Computed values

formula & space group & theory & result & lab value \\
\hline
FeAs2 & Pnnm & PET-OMAD-S (machine-learned potential) & shear modulus (VRH average) 92.64 GPa; VRH-averaged elastic modulus E 228.4 GPa; ν_VRH 0.233; polycrystalline longitudinal sound velocity 5.872 km/s; v_t (polycrystal) 3.466 km/s; Debye characteristic temperature from elastic data 466.1 K & Debye temperature = 510 K (single crystal, calorimetric, specific heat) \\
Pd6Cu2AuZn3 & Cmmm & MACE-MPA-0 (machine-learned potential) & shear modulus (VRH average) 41.95 GPa; VRH-averaged elastic modulus E 114.5 GPa; frequency of the highest optical mode at Γ in the computed cell 197.4 cm-1; Pd2AuZn–Pd2CuZn mixing energy (P4/mmm endmembers as reference) 16.29 meV/atom; ν_VRH 0.364; polycrystalline longitudinal sound velocity 4.240 km/s & - \\